1. NaAs4O6Br in Pnma: r2SCAN+rVV10 volume 16.3 A^3/atom; vs experimental value: volume 16.65 Å³/atom (diffraction)
2. LiRh3Si2 in P-3m1: DFT (r2SCAN) volume 12.2 A^3/atom
3. wittichenite (BiCu3S3): DFT (r2SCAN) volume 19.2 A^3/atom; vs experimental value: volume 19.26 Å³/atom (diffraction)
4. Sc2Mn3Ge in Ama2: DFT (r2SCAN) volume 16.8 A^3/atom
5. LaCoZr2N4 in Cmcm: DFT (r2SCAN) volume 12.8 A^3/atom
6. SrIn2I4 in C2/m: r2SCAN+rVV10 volume 41.8 A^3/atom
7. TlCuNpTe3 in Cmcm: r2SCAN+rVV10 volume 30.5 A^3/atom
8. TbNiSi2 in Cmcm: DFT (r2SCAN) volume 16.2 A^3/atom; vs experimental value: volume 16.24 Å³/atom (diffraction)
9. Na2PbNiF6 in C2/m: r2SCAN+U volume 14.3 A^3/atom
10. SrGaAl in P4/nmm: DFT (r2SCAN) volume 24.9 A^3/atom
11. Na2ZnSbH in P21/m: DFT (r2SCAN) volume 22.1 A^3/atom
12. Sc6C2PSe3 in C2/m: DFT (r2SCAN) volume 17.4 A^3/atom